[WC] AlWTiHf₂N₅ (space group Imm2), under uniaxial strain of +2% in the [010] direction, other dimensions fixed: density of states within about 0.2 eV of the Fermi level = 0.376 states/eV per atom
[HISS] MoRu8 (space group I4/mmm): density of states within about 0.2 eV of the Fermi level = 0.803 states/eV per atom
[revTPSS] NiZnAs (space group F-43m): density of states within about 0.2 eV of the Fermi level = 0.410 states/eV per atom, mean Fermi velocity = 7.037 10⁵ m/s
[SOGGA11] UGe₂ (space group Cmmm), (100) biaxial strain, ε = +1.5%: density of states within about 0.2 eV of the Fermi level = 1.675 states/eV per atom, spin polarisation near the Fermi level = 54.46 %, largest spin moment on one atom = 1.425 μB; vs lab value: unstrained UGe2 (Cmmm): ordered moment 1.42 μB (for U)
[DFT (LDA)] Ti₅WCo₄ (space group P4/mmm), under an applied pressure of 10 GPa: density of states within about 0.2 eV of the Fermi level = 1.012 states/eV per atom
[DFT-PBEsol] Pd₃CuO (space group Pm-3m): density of states within about 0.2 eV of the Fermi level = 0.553 states/eV per atom
[rSCAN] MgPd3Cu2 (space group P-3m1), +3% biaxial strain in the (10-10) plane (remark: doubtful: the k-mesh, or the interpolation on it, may be too coarse): density of states within about 0.2 eV of the Fermi level = 0.211 states/eV per atom
[SCAN] AlB2-type ZrB₂: density of states within about 0.2 eV of the Fermi level = 0.105 states/eV per atom
[optB88-vdW+SOC] CeSi₂ (space group I4₁/amd): density of states within about 0.2 eV of the Fermi level = 1.857 states/eV per atom
[DFT-HSE06] Zr₂Ta₃NbN₂ (space group P4mm), under biaxial strain of +1.6% in the (001) plane, other dimensions fixed: density of states within about 0.2 eV of the Fermi level = 0.472 states/eV per atom
[DFT-HSE06] CoFe (space group Pnma), on the lattice of CoRh: density of states within about 0.2 eV of the Fermi level = 0.285 states/eV per atom, spin polarisation near the Fermi level = -19.83 %, largest spin moment on one atom = 3.331 μB; vs lab value: unstrained Fe0.5Co0.5 (B2, Pm-3m): ordered moment 3 μB (for Fe, ordered alloy, approximate value, polarised neutron diffraction)
[AM05] Y₃PdIn₅ (space group P-62m): density of states within about 0.2 eV of the Fermi level = 0.324 states/eV per atom
[DFT-PBEsol] TiB (space group Pnma), under biaxial strain of +2.4% in the (010) plane, other dimensions fixed: density of states within about 0.2 eV of the Fermi level = 0.529 states/eV per atom, energy relative to the unstrained cell = 19.38 meV/atom, mean in-plane stress, positive in tension = 11.86 GPa
[r2SCAN+D3(BJ)] TaPt₂Se₃Te₃ (space group Cm), under an applied pressure of 2 GPa: density of states within about 0.2 eV of the Fermi level = 0.466 states/eV per atom
[DFT-PBEsol] MnCo₂Al₅ (space group I4/mmm): density of states within about 0.2 eV of the Fermi level = 0.417 states/eV per atom, spin polarisation near the Fermi level = 37.32 %, largest spin moment on one atom = 2.127 μB
[DFT-PBEsol] CoPt₇ (space group Fm-3m) (remark: doubtful): density of states within about 0.2 eV of the Fermi level = 1.450 states/eV per atom